orthorhombic BaRaSi (Pnma) by hybrid DFT (HSE06) -> ΔE_f -0.27 eV per atom
tetragonal Ba2Ge3Sr3 (I4cm) by DFT (r2SCAN) -> ΔE_f -0.65 eV per atom
tetragonal Ba2BiKO (P4/mmm) by r²SCAN+rVV10 -> ΔE_f -1.70 eV per atom
BeGa2O4 (I-42d) by DFT (r2SCAN) -> ΔE_f -2.30 eV per atom
CaYSe2 (P4/mmm) by DFT (r2SCAN) -> ΔE_f -2.15 eV per atom
rhombohedral LaO6Ra2Ta (R-3) by hybrid DFT (HSE06) -> ΔE_f -3.12 eV per atom
Li5Pt6P6 (Im-3m) by DFT (PBEsol) -> ΔE_f -0.69 eV per atom
hexagonal Bi5KNi3 (P6/mmm) by DFT (r2SCAN) -> ΔE_f -0.08 eV per atom
trigonal O3W (P31m) by r²SCAN+U -> ΔE_f -2.19 eV per atom [lab value: O3W (P21/c): formation enthalpy -842.9 kJ/mol]
orthorhombic AsCoMn (Pnma) by DFT (r2SCAN) -> ΔE_f -0.29 eV per atom
SiO(SO4) (C2/c) by r²SCAN+rVV10 -> ΔE_f -1.95 eV per atom
A15 SiV3 by DFT (r2SCAN) -> ΔE_f -0.51 eV per atom [lab value: formation enthalpy -36 kcal/mol (298 K)]
tetragonal PbPt2 (I4/mmm) by r²SCAN+rVV10 -> ΔE_f -0.04 eV per atom
K2Li2ZrTe4 (C2/m) by DFT (r2SCAN) -> ΔE_f -1.22 eV per atom
Na4Bi2Te (P4/mmm) by optB86b-vdW -> ΔE_f -0.54 eV per atom
RhPdSi (F-43m) by DFT (PBEsol) -> ΔE_f -0.76 eV per atom